{"compound": "RbAuS", "space_group": "Cmcm", "method": "PBEsol+D3(BJ)", "formation energy [eV per atom]": -0.77}
{"compound": "AgAuSe2", "space_group": "C2/m", "system": "on the lattice of AgAuS2", "method": "r²SCAN", "N(E) within ~0.2 eV of E_F [states/eV per atom]": 0.126}
{"compound": "La2NCl", "space_group": "R-3m", "method": "HSE06", "volume [Å3/atom]": 21.8}
{"compound": "Sr4MgS5", "space_group": "I4/mmm", "method": "PET-MAD-S 1.6 (machine-learned potential)", "G_Hill [GPa]": 35.59, "VRH-averaged elastic modulus E [GPa]": 87.57, "elastic stiffness coefficient c11 [GPa]": 97.69, "elastic stiffness coefficient c12 [GPa]": 41.71, "elastic stiffness coefficient c13 [GPa]": 21.82, "elastic stiffness coefficient c33 [GPa]": 121.1}
{"compound": "LiMgZrAu", "space_group": "F-43m", "method": "r²SCAN", "volume [Å3/atom]": 17.8}
{"compound": "CsAgH2I4", "space_group": "I422", "method": "r²SCAN+D4", "volume [Å3/atom]": 33.6}
{"compound": "CdZnHg2STe3", "space_group": "Amm2", "method": "r²SCAN", "calculated smallest direct gap [eV]": 0.236}
{"compound": "GaCu3", "space_group": "Pm-3m", "method": "LDA", "lowest optical phonon frequency at Γ (imaginary shown as negative) [cm-1]": 161.2}
{"compound": "Sr2Pt2Al", "space_group": "Immm", "system": "cell parameters taken from Sr2Pt2Sn", "method": "SCAN", "calculated VBM–CBM gap [eV]": 0.00}
{"compound": "rhombohedral LaFeO3", "method": "r²SCAN+rVV10", "volume [Å3/atom]": 12.1, "measured": "LaFeO3 (Pnma): volume 12.14 Å³/atom (275 K, diffraction)"}
{"compound": "ZnPt2Si2", "space_group": "C2/m", "method": "r²SCAN", "calculated VBM–CBM gap [eV]": 0.00}
{"compound": "Cd2Al2S2Se3", "space_group": "P-3m1", "method": "HSE06+D3", "lowest optical phonon frequency at Γ (imaginary shown as negative) [cm-1]": 34.46}